DFT results

TaNb<sub>2</sub>SiC<sub>4</sub> (P3m1) (P3m1 order with 20% unlike pairs) was studied in r²SCAN, where its V/N equals 13.2 Å3/atom.

LN-type ZnSnO<sub>3</sub> (+3.6% uniaxial strain along [1-100], other dimensions held) was studied in r²SCAN, where its computed band gap equals 1.67 eV. As measured, unstrained ZnSnO3 (R3c) has a band gap of 3.4 eV.

Hg2Mn3Se4Te (Imm2) was studied in PBEsol, where its mean density of states in a window of roughly ±0.2 eV centred on E<sub>F</sub> equals 0.226 states/eV per atom, its spin polarization near the Fermi level equals -27.45 % and its maximum atom-resolved spin moment equals 4.317 μB.

Within PBEsol, A15 Nb<sub>3</sub>In is found to have a V/N of 18.2 Å3/atom. When Nb3In (Pm-3n) is measured, the volume is 18.64 Å³/atom (diffraction).

NiTl<sub>2</sub>F<sub>6</sub> (P-3m1) was studied in r²SCAN, where its VRH shear modulus G equals 12.87 GPa, its Hill Young's modulus E<sub>H</sub> equals 34.20 GPa, its C<sub>11</sub> equals 60.70 GPa, its C<sub>12</sub> equals 31.56 GPa and its C<sub>13</sub> equals 19.68 GPa.

Within DD-r2SCANH, ullmannite-type IrBiSe (+0.8% uniaxial strain along [111]) is found to have a computed band gap of 0.99 eV.

Ca<sub>2</sub>PtAu (Amm2) (+2.4% uniaxial strain along [100]) was studied in r²SCAN, where its V/N equals 24.0 Å3/atom.

NpB2Ge (R-3m) was studied in HISS, where its mean density of states in a window of roughly ±0.4 eV centred on E<sub>F</sub> equals 0.248 states/eV per atom, its spin polarization near the Fermi level equals 9.28 % and its maximum atom-resolved spin moment equals 3.562 μB.